Computed values

HgPdF6 (#148)
functional: r2SCAN+rVV10
volume per atom: 13 A^3/atom

Zr2Hf (#191)
functional: r2SCAN
electronic DOS in a window of about ±0.2 eV centered on the Fermi energy: 0.707 states/eV per atom
mean Fermi speed: 3.769 10⁵ m/s

Ti2W2Ge3Si5 (#99)
functional: PBEsol
volume per atom: 14 A^3/atom

Ga2SrSi2 (#164)
functional: PBEsol
volume per atom: 22 A^3/atom

CrNb2 (#140)
functional: MACE-MPA-0 (machine-learned potential)
C44: 51.00 GPa
ν_VRH: 0.380
longitudinal wave velocity of the polycrystalline aggregate: 5.419 km s⁻¹
transverse elastic wave velocity in the polycrystal: 2.383 km s⁻¹
Debye temperature from elastic wave velocities: 314.8 K

Al5C3N (#186), (10-10) biaxial strain, ε = -3%
functional: r2SCAN
strain-induced change in total energy: 26.01 meV atom⁻¹
average in-plane stress (tensile positive): -12.79 GPa

TlCs4Cl5 (#79), -2.4% [100] uniaxial strain
functional: r2SCAN
static ε_r: 8

Bi2ScNaO6 (#146)
functional: r2SCAN
remark: without LO-TO splitting
highest Γ-point phonon frequency: 565 cm-1

Cd3SbBrCl2 (#6)
functional: HSE06
maximum zone-centre phonon frequency ω_max of the modelled cell: 200.8 cm-1
ΔH_mix relative to Cd3SbBr3 (Pm) and Cd3SbCl3 (Pm): 2.611 meV atom⁻¹

InRhIrTi (#119), (001) biaxial strain, ε = -0.5%
functional: r2SCAN
remark: without LO-TO splitting
highest Γ-point phonon frequency: 246 cm-1

Al3RuTaTi (#38)
functional: r2SCAN
volume per atom: 15 A^3/atom

PbGeSi4 (P3m1)
functional: PET-OMAD-S (machine-learned potential)
bulk modulus B_0: 66 GPa

Zn4CdTe5 (#156)
functional: LDA
computed min. direct gap: 0.758 eV

Ga5P4Sb (#44), (100) biaxial strain, ε = -0.5%
functional: PBEsol
strain-induced change in total energy: 0.567 meV atom⁻¹
average in-plane stress (tensile positive): -0.847 GPa

Ag2PbSe2 (#139)
functional: PBEsol
Hill-averaged shear modulus G_H: 21.00 GPa
polycrystalline Young's modulus (Hill): 57.12 GPa
C11: 99.18 GPa
C12: 57.15 GPa
C13: 46.95 GPa
C33: 111.9 GPa

KRb4H5 (#166), (0001) biaxial strain, ε = -3%
functional: r2SCAN
lattice strain perpendicular to the (0001) planes: 1.867 %

CdAl2Se3Te (P1)
functional: r2SCAN
volume per atom: 28 A^3/atom

LaFeCoP2 (I-4m2)
functional: HSE06
remark: without LO-TO splitting
highest Γ-point phonon frequency: 420 cm-1

Al3Zn (#65)
functional: MACE-MPA-0 (machine-learned potential)
bulk modulus B_0: 73 GPa

Ge2STe (#8), (001) biaxial strain, ε = -1%
functional: PBEsol
longest center-to-vertex distance in the Te coordination polyhedron: 3.081 Å
lattice strain perpendicular to the (001) planes: 0.785 %

BiNa3S4 (#121)
functional: mBEEF
remark: doubtful: it includes the strain energy of another functional's geometry
formation enthalpy: -0.8 eV/atom

Sc2Se3 (C2/m)
functional: PET-OMat-S (machine-learned potential)
Hill-averaged shear modulus G_H: 31.08 GPa
polycrystalline Young's modulus (Hill): 76.98 GPa
energy relative to the R-3 phase: -15.72 meV atom⁻¹
ν_VRH: 0.238
longitudinal wave velocity of the polycrystalline aggregate: 4.512 km s⁻¹
transverse elastic wave velocity in the polycrystal: 2.645 km s⁻¹

Zn6S5Se (P3m1)
functional: PET-MAD-S 1.6 (machine-learned potential)
volume per atom: 20 A^3/atom

tetragonal TiPbO3 (#99), (100) biaxial strain, ε = +1%
functional: LDA
volume per atom: 12 A^3/atom
expt.: unstrained TiPbO3 (P4mm): volume 12.63 Å³/atom (diffraction)